Computed values

| formula | space group | system | method | remark | E$_{vac}$ − E$_{F}$ [eV] | measured |
|---|---|---|---|---|---|---|
| WC-type NbN | P$\bar{6}$m2 | (11$\bar{2}$0)-oriented surface, 4.4 Å thick layer | PBEsol | - | 3.9 | NbN (phase not stated): work function 3.92 eV |
| ordered HfTe$_{1.5}$S$_{1.5}$ | - | isolated sheet, biaxial strain ε$_{∥}$ = +1% | PBE | - | 4.8 | - |
| hexagonal ordered Sc$_{2}$In$_{0.5}$Ga$_{0.5}$ | P$\bar{6}$m2 | (11$\bar{2}$0)-oriented surface, 7.4 Å thick layer | PBE | - | 3.8 | - |
| face-centered cubic Rh | - | (311)-oriented surface, 3.4 Å thick layer | PBE | - | 4.4 | Rh (Fm-3m): work function 4.72 eV (thermionic) |
| NbAs | I41md | (110) surface, 4.9 Å film | PBE | - | 4.6 | - |
| TiAsCl | - | neutral antisite titanium on the chlorine sublattice in a sheet, 36 atoms per supercell | PBEsol | doubtful | 4.1 | - |
| rhombohedral ReRu | R$\bar{3}$m | (11$\bar{2}$0)-oriented surface, 6.8 Å thick layer | PBEsol | - | 4.6 | - |
| tetragonal TiNbCN | P4/mmm | (110)-oriented surface, 8.7 Å thick layer | r2SCAN | - | 3.3 | - |
| rhombohedral C | R$\bar{3}$m | isolated sheet, 3L | HSE06 | doubtful | 4.3 | C (graphene monolayer, P63/mmc): work function 4.63 eV (monolayer, ultraviolet photoelectron spectroscopy) |
| pyrite-type AuSb$_{2}$ | - | (001)-oriented surface, 10.2 Å thick layer | r2SCAN | - | 4.4 | - |
| hexagonal NbSe$_{2}$ | P6$_{3}$/mmc | isolated sheet, 2L | RPBE | - | 5.5 | NbSe2 (P63/mmc): work function 5.9 eV |
| ordered Hf$_{0.5}$Ti$_{0.5}$SSe | - | substitutional chlorine on the sulfur site in a sheet, site fraction 1/12 | AM05 | - | 5.2 | - |